{"compound": "Au4AgGa", "space_group": "No. 65", "method": "HSE", "E_form [eV per atom]": -0.07}
{"compound": "HfZnGa2", "space_group": "No. 123", "method": "DFT-LDA", "E_form [eV per atom]": -0.45}
{"compound": "Zr2MoAg", "space_group": "No. 123", "method": "r²SCAN", "E_form [eV per atom]": -0.09}
{"compound": "CaS2O5", "space_group": "No. 15", "method": "MACE-MPA-0+D3(BJ) (machine-learned potential)", "E_form [eV per atom]": -2.00}
{"compound": "Rb2KAs", "space_group": "P63/mmc", "method": "r2SCAN-L", "remark": "doubtful: it includes the strain energy of another functional's geometry", "E_form [eV per atom]": -0.40}
{"compound": "ZrTaSiGe", "space_group": "No. 47", "method": "GGA-PBEsol", "E_form [eV per atom]": -0.40}
{"compound": "NiAgCu2", "space_group": "P2/m", "method": "SevenNet-0 (machine-learned potential)", "E_form [eV per atom]": 0.15}
{"compound": "HfZr2Pd4Ge2Si2", "space_group": "No. 71", "method": "PET-OMat-S (machine-learned potential)", "E_form [eV per atom]": -0.82}
{"compound": "W2Ni", "space_group": "No. 140", "method": "PET-OMat-S (machine-learned potential)", "E_form [eV per atom]": 0.08}
{"compound": "Y2SiWO8", "space_group": "No. 82", "method": "GGA-PBEsol", "E_form [eV per atom]": -3.07}
{"compound": "Ca2PdPtAu2Al4", "space_group": "Amm2", "method": "r2SCAN+SOC", "remark": "doubtful: it includes the strain energy of another functional's geometry", "E_form [eV per atom]": -0.83}
{"compound": "Ta2ZnC", "space_group": "R-3m", "method": "TM", "E_form [eV per atom]": -0.42}
{"compound": "Al2OTe2", "space_group": "Imm2", "method": "r²SCAN", "E_form [eV per atom]": -1.28}
{"compound": "In2Si5", "space_group": "No. 166", "method": "PET-OMAD-S (machine-learned potential)", "E_form [eV per atom]": 0.33}
{"compound": "Sr2PbO4", "space_group": "I4/mmm", "method": "BEEF-vdW", "E_form [eV per atom]": -2.06, "lab value": "Sr2PbO4 (Pbam): formation enthalpy = -1565 kJ/mol, or -2.317 eV/atom (powder, 298.15 K, isoperibol solution calorimetry in 6M HCl)"}
{"compound": "LiNaTa2O6", "space_group": "No. 38", "method": "MACE-MPA-0 (machine-learned potential)", "E_form [eV per atom]": -2.79}
{"compound": "MnPbTeO6", "space_group": "No. 149", "method": "r²SCAN", "remark": "not the ground state", "E_form [eV per atom]": -1.57}
{"compound": "Mn5Ga2Pb", "space_group": "No. 119", "method": "PET-OMat-S (machine-learned potential)", "remark": "not the ground state", "E_form [eV per atom]": 0.14}
{"compound": "In2PbZnCl6", "space_group": "No. 148", "method": "GGA-PBEsol", "E_form [eV per atom]": -0.98}
{"compound": "C14H4Te12", "space_group": "No. 2", "method": "r2SCAN+rVV10", "remark": "doubtful: it includes the strain energy of another functional's geometry", "E_form [eV per atom]": 0.65}
{"compound": "BaNpO3", "space_group": "Pm-3m", "method": "GGA-PBEsol", "E_form [eV per atom]": -2.92}
{"compound": "Cs3Rb2AuSbP", "space_group": "R3m", "method": "PET-OMAD-S (machine-learned potential)", "E_form [eV per atom]": -0.41}
{"compound": "ZrNi6Zn", "space_group": "P-6m2", "method": "GGA-PBEsol", "E_form [eV per atom]": -0.24}
{"compound": "RbHgBr3", "space_group": "No. 221", "method": "TPSS", "remark": "doubtful: it includes the strain energy of another functional's geometry", "E_form [eV per atom]": -1.03}